Calculations on Ba1 Cu1 F1 S1 (space group P4/nmm, no. 129) (geometry optimized with r2SCAN) with G0W0 from HSE06 yield a calculated direct band gap of 3.55 eV. Measurements on it find a band gap of 3.2 eV (298 K, bulk sample, undoped). With r2SCAN, we obtain for Bi1 F7 Fr3 (space group Cm, no. 8) a calculated direct band gap of 0.61 eV and a calculated electronic band gap Eg with SOC included of 0.47 eV. Calculations on Co1 Fe1 Li2 O4 (space group Imma, no. 74) with HSE06 yield a calculated direct band gap of 2.91 eV. Calculations on HoCoO3 (space group Pnma) (on the r2SCAN+U structure) with G0W0 from PBE (remark: 4f levels left out) yield a calculated direct band gap of 0.87 eV. With HSE06, we obtain for Au2 Cs2 Pa1 Te4 (space group C2/m, no. 12) a calculated direct band gap of 1.53 eV. With GW (G0W0 from r2SCAN), we obtain for O3 Ti1 V1 (space group R-3, no. 148) a calculated direct band gap of 0.99 eV and a calculated electronic band gap Eg with SOC included of 0.78 eV. Calculations on Fr1 S3 V1 (space group P-1, no. 2) with HSE06 yield a calculated direct band gap of 1.61 eV and a calculated electronic band gap Eg with SOC included of 1.61 eV. Calculations on InGaIrO6 (space group P-31c) with r2SCAN yield a calculated direct band gap of 0.54 eV and a calculated electronic band gap Eg with SOC included of 0.43 eV. Calculations on Cu1 P1 S3 (space group P4_2/mnm, no. 136) with GW (G0W0 from r2SCAN) yield a calculated direct band gap of 2.48 eV, a calculated electronic band gap Eg with SOC included of 2.38 eV and a calculated spin-orbit-corrected direct band-gap energy of 2.45 eV. When it is measured, the band gap is 2.2 eV (298 K, UV-vis diffuse reflectance). With HSE06, we obtain for P1 Se2 Sr4 (space group Cmcm, no. 63) a calculated direct band gap of 0.64 eV. Calculations on orthorhombic FeS2 with GW (G0W0 from r2SCAN) yield a calculated direct band gap of 1.67 eV, a Z(VBM) of 0.72 and a renormalisation factor Z at the conduction-band minimum of 0.69. With G0W0 from PBE, we obtain for Cu1 Ge1 La3 Se7 (space group P6_3, no. 173) (at the r2SCAN+rVV10 geometry) a calculated direct band gap of 2.32 eV. When it is measured, the band gap is 2.0 eV (hexagonal, approximate value). Calculations on Ca1 Cl6 Fe1 (space group C2/c, no. 15) with HSE06 yield a calculated direct band gap of 1.62 eV. With G0W0 from PBE, we obtain for tetragonal BaTiO3 (geometry optimized with r2SCAN) a calculated direct band gap of 3.86 eV. Experimentally, it has a smallest direct gap of 3.05 eV (tetragonal, single crystal, 298 K, from k^2 extrapolation, optical absorption edge). With GW (G0W0 from HSE06), we obtain for Cu2 Hg1 Se2 Si1 Te2 (space group C2, no. 5) a calculated direct band gap of 1.04 eV, a calculated electronic band gap Eg with SOC included of 0.98 eV and a calculated spin-orbit-corrected direct band-gap energy of 0.98 eV. Calculations on Tl2NiI2Cl2 (space group Fmmm) with HSE06 yield a calculated direct band gap of 1.67 eV and a calculated electronic band gap Eg with SOC included of 1.51 eV.